Formula, Space group, Case, measured, Functional, Remark, Result
luzonite-type In0.25Ga0.75P, -, -, -, PBE+D3, doubtful: it includes the strain energy of another functional's geometry, energy of mixing from InP and GaP in the F-43m structure 15.84 meV/atom
Al5AsGaP5, Pmm2, -, -, GGA-PBEsol, doubtful: it includes the strain energy of another functional's geometry, formation energy -0.53 eV per atom
AgF4Li, P21/c, -, -, r2SCAN+SOC, doubtful: it includes the strain energy of another functional's geometry, formation energy -1.86 eV per atom
Ni3Sn, P63/mmc, "(0001) surface, 4.2 Å film", -, GGA-PBEsol, -, surface energy 1.64 J/m²
GaSiTi2, -, "(010)-oriented slab, about 10 Å thick (on the ordered crystal's own axes), with Cd for the outermost Ga", -, MS2, doubtful, work function 4.20 eV
Al3As2P(11-20), P3m1, 4.0 Å film, -, PBE0@PBE, -, ionization potential 6.57 eV
Cd2PSbSr(11-20), P3m1, 9.0 Å film, -, vdW-DF-cx, -, electron affinity 3.38 eV
Hf2NiRu(110), P4/mmm, 9.1 Å film, -, GGA-PBE, -, work function 4.16 eV
BiLi2NbO6, R3, "neutral antisite Bi on the Nb sublattice, 40-atom cell, from the pure elements", -, GGA-PBE, -, formation energy 6.57 eV
ClIn(001), Cmcm, 6.8 Å film, -, GGA-PBE, -, computed smallest direct gap 2.412 eV
AlAs2Ga2P, P1, -, -, PBE+D3, doubtful: it includes the strain energy of another functional's geometry, energy of mixing from Ga3PAs2 and Al3PAs2 in the P3m1 structure 2.509 meV/atom
perovskite FeO3Sr, -, -, "saturation moment per atom = 0.7 μB (in a saturating field, 4 K, pulsed-field magnetization along [111])", GGA-PBEsol, -, net magnetic moment 0.67 μB per atom